Computed values

Within GGA-PBEsol, InAlB₂P₄ (Pmm2) (at 7.5 GPa) (remark: doubtful: the gap is so narrow that the bands may be crossed or inverted) is found to have a theoretical Eg (direct) of 0.194 eV.
CdAgCl3 (P-31m) (on the lattice of MgAgCl3) was studied in evGW0@r2SCAN, where its theoretical Eg (direct) equals 4.598 eV.
Li₂BeGeSe₄ (I4̄) was studied in HSE, where its theoretical Eg (direct) equals 3.236 eV.
Experimentally, unstrained Mg2SiO4 (forsterite, Pnma) has a band gap of 7.8 eV. Within MS0, Mg₂SiO₄ (Cmc2₁) (+1.2% biaxial strain in the (001) plane) is found to have a theoretical Eg (direct) of 5.510 eV.
Within HSE, Ba₂PtH₄ (I4/mmm) is found to have a theoretical Eg (direct) of 2.534 eV and a hole conductivity effective mass (directional harmonic mean) of 0.998 m_e.
In the lab, unstrained CuBS2 (I-42d) shows a band gap of 3.61 eV (powder, UV-Vis diffuse reflectance). CuBS₂ (I4̄2d) (+3% uniaxial strain along [001]) was studied in HSE, where its theoretical Eg (direct) equals 3.021 eV.
Within DD-RSH-CAM+SOC, Sr₄CdHgAs₄ (Cm) (-0.5% biaxial strain in the (001) plane) is found to have a theoretical Eg (direct) of 0.894 eV.
In₆WO₁₂ (R3̄) (+1.5% biaxial strain in the (0001) plane) was studied in B3LYP, where its theoretical Eg (direct) equals 3.984 eV.
As measured, GaAl2N3 (alloy, P63mc) has a band gap of 4.87 eV (film, optical transmittance and reflectance). Within PBEsol+D3(BJ), GaAl₂N₃ (P4/nmm) (-1.2% biaxial strain in the (110) plane) is found to have a theoretical Eg (direct) of 2.286 eV.
Within PBE0, BeZnS2 (P-4m2) (-1.5% biaxial strain in the (001) plane) is found to have a theoretical Eg (direct) of 4.978 eV.
Within HSE, TiSi₂C₃ (Pmm2) (on the lattice of ZrSi2C3) is found to have a theoretical Eg (direct) of 2.330 eV.
MgCd5S6 (Cm) (-3.6% biaxial strain in the (010) plane) was studied in LDA, where its theoretical Eg (direct) equals 1.055 eV.
PtTeCl2 (P21/m) was studied in HSE, where its theoretical Eg (direct) equals 2.328 eV.
Within r2SCAN+SOC, Mg₂TaN₃ (C2/m) is found to have a theoretical Eg (direct) of 1.917 eV.
Within DD-RSH-CAM, SrO₂ (C2/c) (at 2.5 GPa) is found to have a theoretical Eg (direct) of 7.924 eV.
In experiments on Zn2SiO4 (willemite, R-3), the band gap is 5.4 eV. Zn₂SiO₄ (I4̄2m) was studied in DD-r2SCANH, where its theoretical Eg (direct) equals 7.037 eV.
Sc₄TiO₈ (C2/m) (+0.75% biaxial strain in the (010) plane) was studied in HSE, where its theoretical Eg (direct) equals 4.646 eV, its total energy per atom referenced to zero strain equals 1.178 meV per atom and its half-trace of the in-plane stress tensor (compression negative) equals 2.037 GPa.
K3NbS4 (I-43m) was studied in HSE, where its theoretical Eg (direct) equals 3.145 eV.
CaMgAsCl (R3̄m) (at 6 GPa) was studied in DD-r2SCANH, where its theoretical Eg (direct) equals 4.060 eV.
Within GGA-PBEsol, TlRbSe (F4̄3m) (on the lattice of CsRbSe) is found to have a theoretical Eg (direct) of 1.700 eV.
Within GGA-PBEsol, K₂AcLaS₄ (P2/m) is found to have a theoretical Eg (direct) of 2.627 eV.
Within HSE, Ag₃AsS₂Te₂ (C2) (on the lattice of Ag3SbS2Te2) is found to have a theoretical Eg (direct) of 0.664 eV.
In₂C₃N₆ (C2/m) was studied in SCAN, where its theoretical Eg (direct) equals 1.880 eV.
KMgCuSe2 (P2/c) was studied in DD-r2SCANH, where its theoretical Eg (direct) equals 4.239 eV.
Within HSE, B₄P₃Sb (Amm2) (+1.5% uniaxial strain along [100]) is found to have a theoretical Eg (direct) of 1.255 eV.
Experiment gives MgZnO2 (alloy, P63mc) a band gap of 4.5 eV (film). MgZnO2 (P4/mmm) was studied in B3LYP, where its theoretical Eg (direct) equals 5.072 eV.
Within HSE12, SrMgGe (Pnma) is found to have a theoretical Eg (direct) of 0.571 eV.
half-Heusler TiCoSb (F-43m) (-3% uniaxial strain along [110], other dimensions held) was studied in sX-LDA, where its theoretical Eg (direct) equals 1.877 eV.
CsK₂P (Fm3̄m) (on the lattice of RbK2P) was studied in HSE, where its theoretical Eg (direct) equals 2.208 eV.
Within HSE03, MgCu₂In₂S₅ (Cm) is found to have a theoretical Eg (direct) of 1.098 eV.
Within HSE, Sc₅Ga₃N₈ (P4mm) is found to have a theoretical Eg (direct) of 1.443 eV.
Within r²SCAN, Be₂Si₂P₃Sb (C2) is found to have a theoretical Eg (direct) of 1.115 eV.